Formula & Symmetry & System & Method & Remark & Result & experiment \\
\hline
SiO2 & C2221 & +3.6% shear strain between [100] and [010] & DFT (PBEsol) & without LO-TO splitting & highest zone-center phonon frequency 1231 cm⁻¹ & unstrained SiO2 (P42/mnm): highest zone-centre phonon 966.2 cm⁻¹ (Raman) \\
RbCdInBr$_{6}$ & P312, trigonal & cell parameters taken from RbCdInCl$_{6}$ & DFT-LDA & - & theoretical smallest direct gap 2.585 eV & - \\
Ti$_{2}$W$_{3}$ & R$\bar{3}$m, rhombohedral & - & SevenNet-0 (machine-learned potential) & - & volume 16.1 Å³ per atom & - \\
Ti$_{3}$S$_{3}$Se$_{2}$Te & R3, rhombohedral & at 2 GPa & vdW-DF-C09 & - & volume 19.9 Å³ per atom & - \\
TaTi2C & P63/mmc & on the lattice of TaMo2C & HSE06 hybrid DFT & - & density of states within about 0.2 eV of the Fermi level 0.609 states/eV per atom & - \\
MgTe (magnesium telluride) & R3m, rhombohedral & (0001) biaxial strain, ε = +1% & r2SCAN meta-GGA & without LO-TO splitting & highest zone-center phonon frequency 269 cm⁻¹ & - \\
wurtzite BP & P63mc & +0.8% uniaxial strain along [0001] & DFT (PBEsol) & - & energy relative to the unstrained cell 1.004 meV/atom; uniaxial stress, positive in tension 3.613 GPa & - \\
ZrPt8 & I4/mmm & on the lattice of WPt8 & r2SCAN meta-GGA & without LO-TO splitting & highest zone-center phonon frequency 220 cm⁻¹ & - \\
beta-bismuth tetratitanate & - & (001) biaxial strain, ε = -2% & DD-r²SCANH & - & theoretical smallest direct gap 4.324 eV & - \\
PtPN & P2$_{1}$3, cubic & - & optB86b-vdW & - & mean electron effective mass 0.51 electron masses & - \\
CuAu-ordered AlGaN$_{2}$ & - & - & HSE06 hybrid DFT & - & theoretical band gap 4.18 eV & - \\
BaAl$_{2}$S$_{4}$ (barium thioaluminate) & Ama2, orthorhombic & - & DFT (PBEsol) & - & lowest optical phonon at the zone centre (negative if imaginary) -50.60 cm⁻¹; mean electronic relative permittivity 4.679; long-wavelength refractive index (mean over directions) 2.163 & - \\
Rb$_{2}$Na$_{2}$HgP$_{2}$ & R$\bar{3}$m, rhombohedral & - & r2SCAN meta-GGA & doubtful & hole mass (harmonic mean over directions) 1.223 m_e & - \\
In$_{2}$Al$_{4}$P$_{5}$As & P3m1, trigonal & - & SevenNet-0 (machine-learned potential) & without LO-TO splitting & highest zone-center phonon frequency 406 cm⁻¹ & - \\
LaPbSbO$_{6}$ & P312, trigonal & (11$\bar{2}$0) biaxial strain, ε = +2% & DFT (PBEsol) & - & volume 15.1 Å³ per atom & - \\
CdHgZn$_{2}$Te$_{4}$ & P3m1, trigonal & - & DFT (PBEsol) & - & bulk modulus 45 GPa & - \\
Hg4SSeTe2 & I-42m, #121 & uniaxial [110] strain of +1.2% & r2SCAN meta-GGA & - & lowest optical phonon at the zone centre (negative if imaginary) 12.75 cm⁻¹ & - \\
VCrPt4 & Pmmm & - & r2SCAN meta-GGA & doubtful & net magnetic moment 0.24 μB per atom & - \\
Cr$_{2}$WRh$_{9}$ & P$\bar{3}$m1, trigonal & - & r2SCAN meta-GGA & - & density 12.22 g/cm³; mean distance to the nearest neighbour 2.675 Å; lattice constant a 5.380 Å; lattice constant c 6.583 Å; mean distance from the W site to its 12 nearest neighbours 2.686 Å & - \\
InBiO4 & P2/c & -1.5% biaxial strain in the (001) plane & r2SCAN meta-GGA & - & energy relative to the unstrained cell 4.567 meV/atom; mean in-plane stress, positive in tension -3.823 GPa & - \\
CaPdCu2 & R3m & - & PBEsol+SOC & - & density of states within about 0.2 eV of the Fermi level 0.376 states/eV per atom & - \\
ScBiS3 & R3c & +1.6% uniaxial strain along [1-100], other dimensions held & DFT (PBEsol) & - & lowest optical phonon at the zone centre (negative if imaginary) 52.86 cm⁻¹ & - \\
MgGa$_{2}$Se$_{4}$ (magnesium gallium selenide) & Cmcm, orthorhombic & - & SevenNet-0 (machine-learned potential) & without LO-TO splitting & highest zone-center phonon frequency 238 cm⁻¹ & - \\
Cd2Hg4SeS5 & Cm & - & HSE06 hybrid DFT & - & theoretical band gap 0.93 eV & - \\